[PBEsol] Ba1 O8 Ta2 Ti1 (space group P-3m1) (remark: without LO-TO splitting): highest zone-center phonon frequency = 970 cm⁻¹
[PBEsol] Al3 Co1 Rh2 Ti3 (space group P-62m) (remark: without LO-TO splitting): highest zone-center phonon frequency = 372 cm⁻¹
[PBEsol] Ag3 S3 Se1 V1 (space group R3m) (remark: without LO-TO splitting): highest zone-center phonon frequency = 392 cm⁻¹
[GFN1-xTB (tight binding)] Ge1 Si1 (space group Imm2) (remark: without LO-TO splitting): highest zone-center phonon frequency = 378 cm⁻¹ [expt.: Si0.5Ge0.5 (diamond-type random alloy, Fd-3m): highest zone-centre phonon = 490 cm⁻¹ (film, 300 K, Raman scattering)]
[r2SCAN] Hf1 Ir6 Sc4 Ti1 (space group C2/m), +0.5% biaxial strain parallel to (100) (remark: without LO-TO splitting): highest zone-center phonon frequency = 292 cm⁻¹
[PBEsol] Li1 Te2 Y1 (space group I41/amd) (remark: without LO-TO splitting): highest zone-center phonon frequency = 171 cm⁻¹
[PBEsol] Al4 As3 Ga1 N2 (space group R3m) (remark: without LO-TO splitting): highest zone-center phonon frequency = 678 cm⁻¹
[PET-OMat-S (machine-learned potential)] nickel monosilicide (space group Pmmn), [001], [010] shear strain component = +2.25% (remark: without LO-TO splitting): highest zone-center phonon frequency = 411 cm⁻¹ [expt.: NiSi (Pnma): highest zone-centre phonon = 398 cm⁻¹ (film, Raman scattering at room temperature)]
[PBEsol] Ba2 H1 N2 (space group C2/c), -1% biaxial strain parallel to (001) (remark: without LO-TO splitting): highest zone-center phonon frequency = 1336 cm⁻¹
[PBEsol] platinum ditelluride (space group P-3m1), under uniaxial strain of +0.5% in the [11-20] direction (remark: without LO-TO splitting): highest zone-center phonon frequency = 170 cm⁻¹
[vdW-DF3-opt1] Cd3 O4 Zn1 (space group P-43m), +1% biaxial strain parallel to (110) (remark: without LO-TO splitting): highest zone-center phonon frequency = 489 cm⁻¹
[PBEsol] Al2 Ga1 Sb3 (space group C2221) (remark: without LO-TO splitting): highest zone-center phonon frequency = 328 cm⁻¹
[PBEsol] Cu1 In1 S3 Sr1 (space group Cmcm) (remark: without LO-TO splitting): highest zone-center phonon frequency = 281 cm⁻¹
[SevenNet-l3i5 (machine-learned potential)] Ni3 Ti2 (space group C2/m), lattice parameters set to Ti2Pt3 values (remark: without LO-TO splitting): highest zone-center phonon frequency = 193 cm⁻¹
[PBEsol] Ge5 Si3 (space group Cm), +2% biaxial strain parallel to (010) (remark: without LO-TO splitting): highest zone-center phonon frequency = 392 cm⁻¹
[HSE06] Ru3 Ta1 Ti2 (space group P4/mmm) (remark: without LO-TO splitting): highest zone-center phonon frequency = 330 cm⁻¹
[r2SCAN] V2Mn (space group I4/mmm) (remark: without LO-TO splitting): highest zone-center phonon frequency = 371 cm⁻¹
[r2SCAN] Cd1 Hg4 Se3 Te2 (space group Imm2) (remark: without LO-TO splitting): highest zone-center phonon frequency = 166 cm⁻¹
[MACE-MPA-0 (machine-learned potential)] SrCuGe3 (space group I4mm) (remark: without LO-TO splitting): highest zone-center phonon frequency = 178 cm⁻¹
[HISS] Mo1 Pt2 W1 (space group Pmmm) (remark: without LO-TO splitting): highest zone-center phonon frequency = 224 cm⁻¹
[r2SCAN] CdGaAlSSe3 (space group P1), -1% biaxial strain in the (001) plane (remark: without LO-TO splitting): highest zone-center phonon frequency = 419 cm⁻¹
[CHGNet 0.3.0 (machine-learned potential)] Hf3CO2 (space group Immm), +1% biaxial strain in the (001) plane (remark: without LO-TO splitting): highest zone-center phonon frequency = 598 cm⁻¹
[PBEsol] C1 Ga1 Ta2 (space group R3m) (remark: without LO-TO splitting): highest zone-center phonon frequency = 678 cm⁻¹
[PET-MAD-S 1.6 (machine-learned potential)] Ta2AlC MAX phase (space group P63/mmc), -1% biaxial strain parallel to (11-20) (remark: without LO-TO splitting): highest zone-center phonon frequency = 621 cm⁻¹